First-principles data

layered LiCoO2 [R-3m] by r²SCANh → calculated band-gap energy 3.2 eV
Sr2AsH [#123], ε_biax = -3% in the (001) plane, all other strains zero by LDA → calculated band-gap energy 0.0 eV
SiC3 [#187] by PBE → calculated band-gap energy 0.0 eV
Bi4SnTe7 [#164], +1.2% isotropic strain within the (0001) plane by rev-vdW-DF2 → calculated band-gap energy 0.2 eV
B2 RuAl [Pm-3m], +1.2% uniaxial strain along [110] by WC+SOC → calculated band-gap energy 0.0 eV; vs measured: unstrained RuAl (Pm-3m): band gap 0 eV (metallic, no gap)
InAlSe3 [R-3] by PBEsol → calculated band-gap energy 0.2 eV
SnGeSi2O8 [#5], uniaxially strained by +1.6% along [100] by GW (G₀W₀@PBE) → calculated band-gap energy 6.3 eV
GaBP2 [P-4m2], at 10 GPa by HSE06 (remark: doubtful: the step to a band edge, which was taken from another method's bands, may not hold here) → calculated band-gap energy 0.7 eV
ordered Rb0.5Li0.5Au [#123], at 2 gigapascals by PBE+D3(BJ) → calculated band-gap energy 0.0 eV
ordered Sn0.25Si0.25Ge0.5 [#156], at 3 gigapascals by PBE → calculated band-gap energy 0.0 eV
ordered Hg0.5Zn0.5Cl2, 2D slab, uniaxially strained in-plane by +3%, normal to a shortest lattice vector, remaining dimensions unchanged by HSE06@PBE → calculated band-gap energy 3.8 eV
TiO2 [#152], fixed SnO2 cell by PBEsol0 → calculated band-gap energy 6.0 eV; vs measured: unstrained TiO2 (phase not stated): band gap 3.0 eV (298 K)
In2AgNaS4 [#12], at 2 gigapascals by PW91 → calculated band-gap energy 1.0 eV
PtZrS4 [#10], uniaxially strained by +2% along [010] by HSE06@PBE → calculated band-gap energy 1.2 eV
ZnCdMg2O4 [#123] by HSEsol → calculated band-gap energy 1.7 eV
ordered WSe1.5Te0.5 [#164], +5.4% shear, axes [1-100] and [11-20] by PBE → calculated band-gap energy 0.7 eV
CdHg4SeTe4 [#160] by PBEsol0 → calculated band-gap energy 0.5 eV
BaSrTi2O6 [P4mm], +3% biaxial strain in the (001) plane by PBE0 → calculated band-gap energy 3.9 eV; vs measured: Ba0.5Sr0.5TiO3 (alloy, Pm-3m): optical gap 3.96 eV (film)
Ga3N2As [Imm2] by SCAN → calculated band-gap energy 0.0 eV
InSc2N3 [#12], +1.5% shear, axes [010] and [100] by RPBE → calculated band-gap energy 0.8 eV
Pb3Cd5Te8 [#8], fixed Cd5Hg3Te8 cell by PBE+D3 → calculated band-gap energy 0.9 eV
β-quartz SiO2, uniaxially strained by -0.75% along [1-100] by HSE06 → calculated band-gap energy 7.5 eV; vs measured: unstrained SiO2 (quartz, P3121): band gap 9.0 eV (approximate)
Ga2AlN3 [P3m1], +3% biaxial strain in the (0001) plane, other dimensions held by HSEsol → calculated band-gap energy 3.1 eV; vs measured: Ga2AlN3 (alloy, P63mc): band gap 4.09 eV (film, photoluminescence peak)
Ga2ScB3N6 [#8] by HSE06 → calculated band-gap energy 3.8 eV
In3SbBi2 [#25] by PBEsol → calculated band-gap energy 0.0 eV
MoTe2, sheet by HSE06 → calculated band-gap energy 1.5 eV
PdRh [#123], uniaxially strained by -2.4% along [110] by PBE → calculated band-gap energy 0.0 eV
Fe2BaAs2 [#139], at 20 gigapascals by PBE → calculated band-gap energy 0.0 eV; vs measured: Fe2BaAs2 (phase not stated) at ambient pressure: band gap 0 eV (a metal, no gap)
ordered Ga0.5Al0.5Sb [#160] by HSE06@PBE → calculated band-gap energy 0.6 eV
wurtzite-derived ZnSiN2 by HSE06@PBE → calculated band-gap energy 4.9 eV
chalcopyrite MgSiN2 [I-42d] by PBE+D3(BJ) → calculated band-gap energy 3.5 eV; vs measured: MgSiN2 (Pna21): band gap 5.6 eV (X-ray emission and absorption)
PdCoSi2 [#4], -3% isotropic strain within the (001) plane by PBEsol → calculated band-gap energy 0.0 eV